First-principles data

- MnCoPtNi [Pmmm]: PET-OMat-S (machine-learned potential) (remark: without LO-TO splitting) top zone-centre optical mode 244 cm^-1
- strontium magnesium tungstate [I4/m], -1% biaxial strain in the (001) plane: PBE (remark: without LO-TO splitting) top zone-centre optical mode 820 cm^-1; vs measured: unstrained Sr2MgWO6 (I4/m): highest zone-centre phonon 857 cm⁻¹ (powder, Raman)
- CoCuAl2 [P4mm]: MACE-MPA-0 (machine-learned potential) (remark: without LO-TO splitting) top zone-centre optical mode 319 cm^-1
- moly disulfide, freestanding sheet, +1.6% biaxial strain in its plane: AM05 (remark: without LO-TO splitting) top zone-centre optical mode 472 cm^-1
- Zn2Cd2O3S [P4/mmm]: MACE-MPA-0 (machine-learned potential) (remark: without LO-TO splitting) top zone-centre optical mode 546 cm^-1
- BiNbSe4 [P-4m2]: MACE-MPA-0 (machine-learned potential) (remark: doubtful; without LO-TO splitting) top zone-centre optical mode 173 cm^-1
- wurtzite cadmium(II) selenide, -1.5% uniaxial strain along [11-20]: LDA (remark: without LO-TO splitting) top zone-centre optical mode 193 cm^-1
- strontium zirconium trioxide [P4mm]: PBEsol (remark: without LO-TO splitting) top zone-centre optical mode 563 cm^-1
- RbAg3O2 [P-3m1]: MACE-MPA-0 (machine-learned potential) (remark: without LO-TO splitting) top zone-centre optical mode 501 cm^-1
- CuPt-ordered InP0.5As0.5, +3% biaxial strain in the (0001) plane: PET-OMAD-S+D3(BJ) (machine-learned potential) (remark: without LO-TO splitting) top zone-centre optical mode 305 cm^-1
- Zr2Au [I4/mmm]: PBEsol (remark: without LO-TO splitting) top zone-centre optical mode 213 cm^-1
- C [Fd-3m], -1% biaxial strain in the (111) plane: non-SCC DFTB (tight binding) (remark: without LO-TO splitting) top zone-centre optical mode 1422 cm^-1; vs measured: unstrained C (diamond, Fd-3m): highest zone-centre phonon 1332.3 cm⁻¹ (triply degenerate, only first-order mode, Raman)